Computed values

formula, space group, method, isotropic shear modulus [GPa], isotropic Young's modulus [GPa], isotropic Poisson's ratio, elastic constant C11 [GPa], elastic constant C12 [GPa], elastic constant C13 [GPa], measured
wakefieldite (cerium vanadate), -, optB88-vdW, 40.1, 107, 0.334, 198, 25.4, 67.4, -
LaFe4Sb12, #204, optB86b-vdW, 59.1, 146, 0.236, 201, 37.8, 37.8, "shear modulus 57 GPa (skutterudite, 298 K, 99% dense), Young's modulus 141 GPa (skutterudite, 298 K, 99% dense), Poisson's ratio 0.23 (skutterudite, 298 K, 99% dense)"
Ag (silver), #225, MS2, 36.0, 98.1, 0.362, 144, 106, 106, "shear modulus 29 GPa (fcc), Young's modulus 79 GPa (fcc), Poisson's ratio 0.367 (fcc), C11 120 GPa (fcc, single crystal, 298 K), C12 92 GPa (fcc)"
powellite (calcium molybdate), -, revPBE+D3, 37.5, 96.6, 0.287, 137, 56.6, 45.6, "shear modulus 39.84 GPa (293 K, Hill average from single-crystal elastic constants), Young's modulus 103 GPa, Poisson's ratio 0.291 (293 K, Hill average from single-crystal elastic constants), C11 144 GPa (powellite, single crystal, 298 K), C12 64.8 GPa (single crystal, 293 K), C13 44.8 GPa (single crystal, 293 K)"
hcp Cd, P63/mmc, optB88-vdW, 12.7, 34.7, 0.365, 83.9, 51.5, 27.5, "shear modulus 24 GPa (polycrystal, 298 K), Young's modulus 62.27 GPa (hexagonal), Poisson's ratio 0.3 (polycrystal, 295 K), C11 121 GPa (hexagonal, single crystal, 293 K, isothermal), C12 39.72 GPa (single crystal, 300 K), C13 39.9 GPa (single crystal, 300 K)"
strontianite (SrCO3), Pnma, PBE0, 31.5, 80.7, 0.280, 75.2, 31.3, 40.5, shear modulus 31 GPa (Brillouin scattering)
dhcp lanthanum, -, rVV10, 15.9, 40.2, 0.261, 50.6, 20.3, 13.5, "shear modulus 14.9 GPa (dhcp), Young's modulus 39 GPa (298 K), Poisson's ratio 0.288 (derived from other measured elastic data)"
orthorhombic perovskite lanthanum gallate, -, revTPSS, 82.0, 212, 0.295, 270, 99.2, 117, -
chalcopyrite AGSe, -, rev-vdW-DF2, 14.9, 41.0, 0.373, 70.6, 47.6, 47.0, "C11 80.1 GPa (inelastic neutron scattering), C12 51.6 GPa (inelastic neutron scattering), C13 52.6 GPa (inelastic neutron scattering)"
GaV4S8, #216, RPBE, 42.0, 104, 0.234, 110, 42.6, 42.6, -
corundum-type titanium(III) oxide, #167, r2SCAN+D4, 97.7, 257, 0.317, 362, 162, 185, "shear modulus 94.5 GPa, Poisson's ratio 0.302 (α-Al2O3 type, 296 K, Hill average of single-crystal constants, ultrasonic pulse)"
AlB2-type chromium diboride, -, revTPSS, 210, 500, 0.190, 631, 130, 118, "shear modulus 175 GPa (single crystal, 300 K, rectangular parallelepiped resonance), Young's modulus 540 GPa, Poisson's ratio 0.207 (300 K, Hill average of measured elastic constants), C11 583.7 GPa (single crystal, 300 K, rectangular parallelepiped resonance), C12 117.3 GPa (single crystal, 300 K, rectangular parallelepiped resonance), C13 119.7 GPa (single crystal, 300 K, rectangular parallelepiped resonance)"
A15 Nb3Sn, Pm-3n, DFT (LDA), 39.0, 110, 0.402, 244, 159, 159, "Young's modulus 130 GPa (A15, polycrystal, 300 K, reacted layer, about 1-2 at.% Cu, slightly Sn-poor, vibrating reed), C11 253.8 GPa (single crystal, 300 K, ultrasonic velocity), C12 112.4 GPa (A15, single crystal)"
TiFe, Pm-3m, optB86b-vdW, 101, 259, 0.287, 403, 103, 103, "C11 310 GPa (B2 (CsCl type), ultrasonic resonance and velocity), C12 86 GPa (B2 (CsCl type), ultrasonic resonance and velocity)"
antifluorite beryllium carbide, -, PBE0, 249, 538, 0.0800, 613, 13.5, 13.5, "Young's modulus 344 GPa (ceramic, 298 K, hot pressed, 92% dense, 90-96% pure, flexure), Poisson's ratio 0.1 (ceramic, 298 K, hot pressed, 92% dense, 90-96% pure)"
Ca3Fe2Si3O12 garnet, -, PBE+D3, 78.4, 199, 0.267, 256, 85.5, 85.5, "shear modulus 90 GPa (andradite garnet), C11 289 GPa (andradite, garnet, single crystal, 298 K, 96 mol% andradite), C12 92 GPa (andradite, garnet, single crystal, 298 K, 96 mol% andradite)"